Simulation summary

## ScTi3N4 (P63/mmc)
MACE-MPA-0 (machine-learned potential) results
bulk modulus: 240 GPa

## InGa2AlSb4 (Aem2)
SevenNet-l3i5+D3(BJ) (machine-learned potential) results
bulk modulus: 43 GPa

## SrCuGe3 (I4mm, #107)
GGA-PBEsol results
bulk modulus: 73 GPa

## SrCu3InTe4 (Ama2, #40)
SevenNet-l3i5 (machine-learned potential) results
bulk modulus: 37 GPa

## Ba6Bi3O2 (I4/mmm)
GGA-PBEsol results
bulk modulus: 33 GPa

## Na2BrI (P4/mmm, #123)
GGA-PBEsol results
bulk modulus: 20 GPa

## YSe (F-43m)
DFT-LDA results
bulk modulus: 60 GPa
experiment: YSe (Fm-3m): bulk modulus 82 GPa (powder, high-pressure energy-dispersive XRD)

## YRh2GaGe (P4/nmm, #129)
GGA-PBEsol results
bulk modulus: 151 GPa

## Rh4Ir6NiRu (P-1)
PET-OMat-S (machine-learned potential) results
bulk modulus: 289 GPa

## CoNi2Cu2Al5 (P4mm, #99)
GGA-PBEsol results
bulk modulus: 157 GPa

## SrPdAl2 (P2_1/m, #11)
PET-OMat-S (machine-learned potential) results
bulk modulus: 55 GPa

## InGa3Sb2As2 (R3m, #160), at 8 GPa
r2SCAN meta-GGA results
bulk modulus: 93 GPa

## W2CoPtNi2 (P4mm, #99)
PET-OMat-S (machine-learned potential) results
bulk modulus: 234 GPa

## Au2CdGeS4 (Pmn21)
PET-MAD-S 1.6 (machine-learned potential) results
bulk modulus: 26 GPa

## ZrPtS4 (P-1, #2)
MACE-MPA-0+D3(BJ) (machine-learned potential) results
bulk modulus: 40 GPa

## WC-type TaC
GGA-PBEsol results
bulk modulus: 310 GPa
experiment: TaC (Fm-3m): bulk modulus 330 GPa

## KInSe (P21/m), on the lattice of KInPo
PET-MAD-S 1.6 (machine-learned potential) results
bulk modulus: 4 GPa

## Sr2SH2 (P-3m1, #164)
PET-MAD-S 1.6 (machine-learned potential) results
bulk modulus: 45 GPa

## Hf5Fe4Ge (P4/mmm)
MACE-MPA-0 (machine-learned potential) results
remark: doubtful: the cell is unstable against strain in DFT
bulk modulus: 121 GPa

## Ni5In2 (Cccm, #66)
GGA-PBEsol results
bulk modulus: 163 GPa

## Nb7Ti (I4/mmm, #139)
r2SCAN meta-GGA results
bulk modulus: 165 GPa

## K3SiTe3 (C2/m, #12)
SevenNet-0 (machine-learned potential) results
bulk modulus: 11 GPa

## Cs2Rb2TeSe (P2_1/m, #11)
MACE-MPA-0+D3(BJ) (machine-learned potential) results
bulk modulus: 17 GPa

## BeO2 (Pa-3, #205)
GGA-PBEsol results
bulk modulus: 214 GPa